Simulation summary

We ran PBEsol on rhombohedral lutetium scandate (LuScO3) in R3m, no. 160 and found that its volume is 12.8 A^3/atom. When cubic Ni2O4Zn in Fd-3m, no. 227 is calculated with RPBE, the calculated E_gap is 0.00 eV. We ran PET-OMat-S (machine-learned potential) on monoclinic Co2NiPtSi4 in Pm, no. 6 and found that its bulk modulus B is 179 GPa. We ran r²SCAN on tetragonal Co2Fe5Ni2Pt in P4mm, no. 99 and found that its cell parameter a is 2.727 angstrom, its unit-cell edge length c is 16.08 angstrom, its D_calc is 9.853 g/cm³ and its average distance from each atom to its closest neighbor is 2.481 angstrom. When monoclinic Cl4MgZn in C2/m, no. 12 (+3.6% (100) biaxial strain) is calculated with PBE+D3(BJ), the E_strained − E_unstrained is 14.12 meV atom⁻¹ and the mean biaxial stress (tension positive) is 2.904 GPa. We ran PBE on orthorhombic O5TiW in Pmn21, no. 31 and found that its volume is 13.5 A^3/atom. When rhombohedral Al2As3In3P2 in R3m, no. 160 is calculated with r²SCAN, the electron band mass is 0.09 m₀. We ran LDA on CoBiTe in P2/m (-1.2% uniaxial strain along [100]) and found that its density of electronic states g(E) within roughly 0.2 eV on either side of the Fermi level is 0.553 states/eV per atom. Experiment gives Lu2O3 (Ia-3) a formation enthalpy of -1878 kJ/mol (powder, 298 K, combustion calorimetry). When monoclinic lutetium oxide in C2/m, no. 12 is calculated with SevenNet-l3i5 (machine-learned potential), the ΔHf is -3.65 eV per atom. We ran MACE-MPA-0 (machine-learned potential) on tetragonal GeHfNbO8Si in I-4m2, no. 119 and found that its G_VRH is 82.74 GPa, its Young's modulus (Voigt–Reuss–Hill average) is 218.8 GPa, its elastic modulus C11 is 365.9 GPa, its elastic modulus C12 is 82.80 GPa, its elastic modulus C13 is 141.5 GPa and its elastic modulus C33 is 391.6 GPa. When SnGeO3 in C2/m is calculated with rev-vdW-DF2, the volume is 13.8 A^3/atom. When MgZnGe2O6 in R3 is calculated with SevenNet-0 (machine-learned potential), the min. optical phonon freq. at Γ (imag. as negative) is 120.7 1/cm. When cubic hafnium phosphide (HfP) in Fm-3m, no. 225 is calculated with PBEsol, the density of electronic states g(E) within roughly 0.2 eV on either side of the Fermi level is 0.423 states/eV per atom and the ⟨vF⟩ is 8.700 10⁵ m/s. When orthorhombic CdHgSeTe in Pmm2, no. 25 is calculated with PW91, the volume is 33.1 A^3/atom. When trigonal CdO4SnZn2 in P3m1, no. 156 is calculated with PBE, the D_calc is 5.861 g/cm³, the average distance from each atom to its closest neighbor is 2.075 angstrom, the cell parameter a is 3.419 angstrom, the unit-cell edge length c is 11.92 angstrom and the average Sn-site bond length (4 nearest neighbors) is 2.342 angstrom. We ran LDA on monoclinic Ge3Ni3PdSi in Pm, no. 6 and found that its density of electronic states g(E) within roughly 0.2 eV on either side of the Fermi level is 0.311 states/eV per atom.